Simulation summary

* HfZrSi2O8 in No. 21: r2SCAN (remark: doubtful: it includes the strain energy of another functional's geometry) formation energy per atom -3.16 eV atom⁻¹
* ScVInC in P-6m2: PET-OMat-S (machine-learned potential) formation energy per atom -0.46 eV atom⁻¹
* Zr2GeSiO8 in No. 35: optB86b-vdW formation energy per atom -2.87 eV atom⁻¹
* P5Br2 in No. 166: PBE+D3(BJ) formation energy per atom 0.10 eV atom⁻¹
* Pd3CuSn2 in Immm: r2SCAN formation energy per atom -0.35 eV atom⁻¹
* ZrCo3P2 in No. 191: PBE formation energy per atom -0.73 eV atom⁻¹
* KCr3Mn4O12 in Im-3: PBE+U formation energy per atom -1.94 eV atom⁻¹
* Sn2Pb2CGe3 in No. 160: SCAN (remark: doubtful: it includes the strain energy of another functional's geometry) formation energy per atom 0.50 eV atom⁻¹
* cadmium tin arsenide in No. 39: PBEsol formation energy per atom -0.06 eV atom⁻¹ [measured: CdSnAs2 (I-42d): formation enthalpy = -60.7 kJ/mol]
* Mg2Sn3O5 in R3m: SevenNet-0 (machine-learned potential) formation energy per atom -1.61 eV atom⁻¹
* ordered MgS0.5Se0.5 in No. 115: AM05 formation energy per atom -1.31 eV atom⁻¹
* D022 tantalum trialuminide in No. 139: PBEsol+SOC formation energy per atom -0.32 eV atom⁻¹ [measured: formation enthalpy = -95.3 kJ/mol, or -0.247 eV/atom (298 K, Knudsen effusion mass spectrometry)]
* CaGa2H2 in No. 164: LAK (remark: doubtful: it includes the strain energy of another functional's geometry) formation energy per atom -0.39 eV atom⁻¹
* AuCuO4 in Amm2: LDA (remark: doubtful: it includes the strain energy of another functional's geometry) formation energy per atom -0.15 eV atom⁻¹
* zinc-blende cadmium sulfide in No. 216: MACE-MPA-0 (machine-learned potential) (remark: doubtful: it includes the strain energy of another functional's geometry) formation energy per atom -0.64 eV atom⁻¹ [measured: formation enthalpy = -0.7651 eV/atom (powder, 298 K, oxide melt drop solution calorimetry)]
* LaNi2Ge2 in I4/mmm: LAK (remark: doubtful: it includes the strain energy of another functional's geometry) formation energy per atom -0.62 eV atom⁻¹
* GdIr4Ge12 in No. 204: PBE+U formation energy per atom -0.20 eV atom⁻¹
* CaZrPd6Si4 in No. 191: PBE formation energy per atom -0.59 eV atom⁻¹
* BiTaC2 in No. 156: PBE+D3(BJ) formation energy per atom 0.76 eV atom⁻¹
* VPt2Si3 in No. 26: LDA formation energy per atom -0.69 eV atom⁻¹
* ZrMoPtSe6 in R3: PW91 (remark: doubtful: it includes the strain energy of another functional's geometry) formation energy per atom -0.62 eV atom⁻¹
* Sr6Y2Fe4O15 in No. 5: PBE+U formation energy per atom -2.80 eV atom⁻¹
* Ru3MnO8 in No. 12: PBE formation energy per atom -1.18 eV atom⁻¹
* Pb2SnS2Te in No. 44: PBEsol formation energy per atom -0.41 eV atom⁻¹